{"formula": "ScGaO3", "sg": "R3c", "case": "-1% isotropic strain within the (0001) plane", "xc": "DFT (PBEsol)", "calculated smallest direct gap [eV]": 3.834}
{"formula": "rutile (TiO2)", "case": "+1.5% isotropic strain within the (100) plane", "xc": "DFT (LDA)", "lowest optical phonon at the zone centre (negative if imaginary) [cm⁻¹]": 84.26}
{"formula": "zinc-blende GaN", "sg": "F-43m", "xc": "GFN1-xTB (tight binding)", "shear modulus (Hill average) [GPa]": 54.43, "Young's modulus (Hill average) [GPa]": 137.6, "energy relative to the wurtzite structure [meV/atom]": -10.82, "Poisson's ratio (Hill average)": 0.264, "Vickers hardness (empirical estimate) [GPa]": 8.219, "longitudinal speed of sound in a polycrystal [km/s]": 5.616, "measured": "Knoop hardness = 1830 kgf/mm², or 17.95 GPa (zincblende); GaN (F-43m): Young's modulus = 293 GPa (film, Berkovich nanoindentation); GaN (P63mc): shear modulus = 118 GPa, Poisson's ratio = 0.183 (298 K); GaN (wurtzite, P63mc): longitudinal speed of sound = 8 km/s"}
{"formula": "BiNbSe4", "sg": "P-6m2", "xc": "DFT (LDA)", "formation energy [eV per atom]": -0.37}
{"formula": "Pt", "sg": "Fm-3m", "case": "biaxially strained by -1.5% in the (001) plane, cell otherwise fixed", "xc": "DFT (PBEsol)", "density of states within about 0.2 eV of the Fermi level [states/eV per atom]": 1.803, "mean Fermi velocity [10⁵ m/s]": 4.239}
{"formula": "Heusler MnPd2Sb", "sg": "Fm-3m", "xc": "DFT (PBE)", "density of states within about 0.2 eV of the Fermi level [states/eV per atom]": 0.405, "mean Fermi velocity [10⁵ m/s]": 5.649, "spin polarisation near the Fermi level [%]": -15.04, "largest spin moment on one atom [μB]": 4.490, "measured": "ordered moment = 4.4 μB (for Mn, magnetic and neutron diffraction study)"}
{"formula": "Hf3ZrTa2N6", "sg": "C2", "case": "uniaxially strained by +1.2% along [001]", "xc": "DFT (PBE)", "longest distance from Hf to its first shell of neighbours [Å]": 2.295, "mean transverse strain [%]": -0.336}
{"formula": "fcc Cu", "xc": "DFT (r2SCAN)", "elastic constant C44 [GPa]": 92.08, "Poisson's ratio (Hill average)": 0.343, "longitudinal speed of sound in a polycrystal [km/s]": 5.109, "transverse speed of sound in a polycrystal [km/s]": 2.497, "elastic Debye temperature [K]": 370.4, "measured": "C44 = 75.7 GPa (single crystal, 298 K), Poisson's ratio = 0.34 (polycrystal, 295 K), longitudinal speed of sound = 4560 m/s, transverse speed of sound = 2.33 km/s (293 K, ultrasonic), Debye temperature = 315 K (3-layer polytype, calorimetric, Debye curve matched to heat capacity at half of 3R)"}
{"formula": "CdZn3S4", "sg": "P-43m", "xc": "rev-vdW-DF2", "mean electron effective mass [electron masses]": 0.14}
{"formula": "HfTi3O8", "sg": "P2/m", "xc": "LAK", "remark": "doubtful: it includes the strain energy of another functional's geometry", "formation energy [eV per atom]": -3.51}
{"formula": "Li2GeS3", "sg": "Cc", "case": "under +2.25% shear between [001] and [010]", "xc": "DFT (PBE)", "remark": "doubtful", "mean electron effective mass [electron masses]": 0.63}
{"formula": "BaB2C6", "sg": "Amm2", "xc": "PW91", "remark": "doubtful", "mean electron effective mass [electron masses]": 0.62}
{"formula": "HfWN2", "sg": "P-6m2", "xc": "DFT (LDA)", "formation energy [eV per atom]": -1.23}
{"formula": "SiGe", "sg": "P3m1", "xc": "DFT (PBEsol)", "volume [Å³ per atom]": 21.4}
{"formula": "HfZrGe2O8", "sg": "C2/m", "case": "+1.5% axial strain along [010] at fixed cross-section", "xc": "DFT (r2SCAN)", "mean electron effective mass [electron masses]": 0.34}
{"formula": "CuCrTiS4", "sg": "Imma", "case": "-0.5% isotropic strain within the (100) plane", "xc": "DFT (PBEsol)", "net magnetic moment [μB per atom]": 0.41}